Q: What does HSEsol give for Cu2Br3 in R-3c?
A: The largest spin moment on one atom is 0.262 μB.

Q: What does WC give for TiFeCoPt in P4mm (remark: doubtful: it includes the strain energy of another functional's geometry)?
A: The formation energy is -0.3 eV/atom.

Q: What does SevenNet-0 (machine-learned potential) give for HfNb2TiO8 in Pm (uniaxial [100] strain of -2.4%)?
A: The energy relative to the unstrained cell is 2.026 meV/atom and the uniaxial stress, positive in tension is -2.131 GPa.

Q: What does HSE06 hybrid DFT give for InGaPAs in R3m?
A: The calculated band gap is 1.2 eV.

Task: estimate the DFT (PBEsol) result for YAlO3 in R-3c ((0001) biaxial strain, ε = +2.25%).
Answer: lattice constant a 5.375 Å, lattice constant c 12.46 Å, density 5.238 g/cm³, mean distance to the nearest neighbour 1.984 Å, shortest distance from Al to its first shell of neighbours 1.916 Å and longest distance from Al to its first shell of neighbours 1.916 Å
Measurements on unstrained YAlO3 (orthorhombic perovskite, Pnma) find a density of 5.35 g/cm³.

Q: What does TPSS give for Ti3Zn in Pm-3m?
A: The volume is 16 Å³/atom.

Task: estimate the rev-vdW-DF2 result for h-BN in P63/mmc (+0.75% biaxial strain in the (0001) plane) (remark: without LO-TO splitting).
Answer: highest zone-center phonon 1305 cm-1
In experiments on unstrained BN (hexagonal, AA' stacking, P63/mmc), the highest zone-centre phonon is 1367 cm⁻¹ (infrared spectroscopy).

Task: estimate the r2SCAN+D3(BJ) result for GaB3N3P in Pmm2.
Answer: calculated band gap 1.7 eV

Task: estimate the EAM (force field) result for Al2Cu in P-3m1 (remark: doubtful: it relaxed to a cell whose proportions differ from the given one's by over 8%).
Answer: lowest optical phonon at the zone centre (negative if imaginary) 104.1 cm⁻¹

Q: What does SevenNet-0 (machine-learned potential) give for CsCl-type LaIn in Pm-3m (remark: without LO-TO splitting)?
A: The highest zone-center phonon is 62 cm-1.

Q: What does r2SCAN+rVV10 give for HfGeSi in F222?
A: The volume is 17 Å³/atom.

Q: What does MACE-MPA-0 (machine-learned potential) give for ordered AlP0.25As0.75 in Amm2 (under biaxial strain of -2.4% in the (001) plane, other dimensions fixed)?
A: The energy relative to the unstrained cell is 16.18 meV/atom and the mean in-plane stress, positive in tension is -4.972 GPa.

Q: What does DFT (PBEsol) give for GeSnSSe in R3m?
A: The lowest optical phonon at the zone centre (negative if imaginary) is 63.63 cm⁻¹.

Q: What does DFT (PBE) give for Tl6GaSb in P-6m2?
A: The density is 9.652 g/cm³, the mean distance to the nearest neighbour is 3.326 Å, the lattice constant a is 7.325 Å, the lattice constant c is 5.249 Å and the mean distance from the Tl site to its 12 nearest neighbours is 3.525 Å.

Q: What does MACE-MPA-0 (machine-learned potential) give for TaTiGe2Si2 in F222?
A: The lowest optical phonon at the zone centre (negative if imaginary) is 119.8 cm⁻¹.

Q: What does DFT (PBEsol) give for monoclinic InGaO3 in C2/m (+3% biaxial strain in the (001) plane, other dimensions held)?
A: The calculated smallest direct gap is 1.162 eV.
In the lab, unstrained InGaO3 (β-Ga2O3 type, C2/m) shows a band gap of 3.3 eV (approximate).